{"formula": "Mn5Si3-type pentamolybdenum trisilicide", "case": "uniaxial [0001] strain of -2%", "xc": "DFT (r2SCAN)", "V/N [Å³ per atom]": 14, "experiment": "unstrained Mo5Si3 (I4/mcm): volume 14.17 Å³/atom (diffraction)"}